Q: What does DFT-PBEsol give for AgCo (Amm2, orthorhombic)?
A: The net magnetization is 0.86 μB per atom.

Q: What does DFT (r2SCAN) give for MoTi3CN (Imm2, orthorhombic) (ε_[010] = -3%, uniaxial)?
A: The lattice parameter along the a axis is 4.196 Å, the lattice parameter b is 4.126 Å, the unit cell dimension c is 8.768 Å, the density is 5.811 g cm⁻³, the average distance from each atom to its closest neighbor is 2.050 Å and the shortest N–neighbor distance in the first coordination shell is 2.056 Å.

Q: What does DFT-PBE give for β-Sn3N4?
A: The average volume per atom is 17.2 Å^3/atom.

Q: What does optB86b-vdW give for GeSiCSn (R3m)?
A: The calculated bandgap energy is 0.00 eV.

Q: What does DFT-PBE give for Ni3PtSi4 (Pm, monoclinic) (+1% biaxial strain in (001), no Poisson relaxation)?
A: The density of states within about 0.2 eV of the Fermi energy is 0.311 states/eV per atom, the ΔE vs. the undeformed cell is 3.183 meV per atom and the mean in-plane stress σ∥ (positive = tensile) is 3.780 GPa.

Q: What does PET-OMAD-S (machine-learned potential) give for Ti4C3 (R-3m, rhombohedral) (biaxial ε∥ = +3%, (10-10) plane)?
A: The ΔE vs. the undeformed cell is 11.71 meV per atom and the mean in-plane stress σ∥ (positive = tensile) is 4.719 GPa.

Measurements on unstrained PbSb2O6 (P-31m) find a band gap of 3.54 eV (powder, UV-vis diffuse reflectance).
Task: estimate the r2SCAN0 result for rosiaite (PbSb2O6) (biaxial ε∥ = +1%, (11-20) plane) (remark: doubtful: the step to a band edge, which was taken from another method's bands, may not hold here).
Answer: calculated bandgap energy 4.27 eV

Task: estimate the vdW-DF-cx result for BiSbTe3 (P2/m) (+2% uniaxial strain along [010]).
Answer: axial stress under uniaxial loading (tensile positive) 0.932 GPa

Q: What does SevenNet-l3i5 (machine-learned potential) give for LuCeMgGe2 (Cmmm, orthorhombic)?
A: The ΔHf is -0.69 eV/atom.

Q: What does HSE06@PBE give for Ge2ZrO6 (Immm, orthorhombic)?
A: The calculated lowest direct band-gap energy E_dir is 2.347 eV.

Q: What does PET-MAD-S 1.6 (machine-learned potential) give for ordered Sc0.375Ga0.25Al0.375N (P3m1, trigonal)?
A: The average volume per atom is 12.1 Å^3/atom.

Task: estimate the GW (G0W0@PBE) result for YBe2N2Cl (P-6m2, hexagonal) (biaxial ε∥ = +0.8%, (0001) plane).
Answer: calculated lowest direct band-gap energy E_dir 3.255 eV